DFT results

Experiment gives Ti2InN (P63/mmc) a = 3.074, c = 13.975 Å (powder XRD) and a density of 6.54 g/cm³ (hexagonal, X-ray density).
Task: estimate the DFT-r2SCAN result for Ti2InN in P63/mmc.
Answer: a 3.070 Å, c-axis lattice parameter 14.01 Å, mass density 6.519 g/cm³, average nearest-neighbor distance 2.314 Å and shortest interatomic distance 2.095 Å

Q: What does DFT-r2SCAN give for Sb substituting for Mo in BaMoO3 in P63/mmc (1 in 8)?
A: The a is 5.856 Å, the c-axis lattice parameter is 9.454 Å, the avg. dopant–NN distance (6 neighbors) is 1.995 Å and the ΔV_atom/V_atom is 1.749 %.

Task: estimate the DFT-HSE06 result for SrGeN₂ in P2₁/c.
Answer: a 5.978 Å, cell length b 7.757 Å and c-axis lattice parameter 5.619 Å

Task: estimate the DFT-r2SCAN result for As substituting for N (site 4 of 4) in Ga5Al2N7 in Imm2 (2.86% As).
Answer: a 3.176 Å, cell length b 22.26 Å, c-axis lattice parameter 4.490 Å, avg. dopant–NN distance (4 neighbors) 2.256 Å and ΔV_atom/V_atom 2.172 %

Q: What does DFT-r2SCAN give for Bi substituting for Sc in Sc₂AsSe in P6₃/mmc (25% Bi-doped)?
A: The a is 3.830 Å, the c-axis lattice parameter is 14.64 Å, the avg. dopant–NN distance (6 neighbors) is 3.350 Å and the ΔV_atom/V_atom is 12.70 %.

Q: What does DFT-r2SCAN give for Al substituting for Ta in ditantalum pentoxide in Pmmn (6.25% Al-doped)?
A: The a is 3.831 Å, the cell length b is 12.94 Å, the c-axis lattice parameter is 3.863 Å, the avg. dopant–NN distance (6 neighbors) is 1.913 Å and the ΔV_atom/V_atom is -0.983 %.

Task: estimate the DFT-r2SCAN result for Se substituting for C in niobium chromium gallium carbide NbCrGaC in P6₃mc (sublattice concentration 1/8).
Answer: a 3.096 Å, c-axis lattice parameter 12.74 Å, avg. dopant–NN distance (6 neighbors) 2.418 Å and ΔV_atom/V_atom 3.738 %

Q: What does DFT-r2SCAN give for the Nb-Pd compound Nb₁₃Pd₃ in Amm2?
A: The a is 6.612 Å, the cell length b is 9.267 Å and the c-axis lattice parameter is 9.101 Å.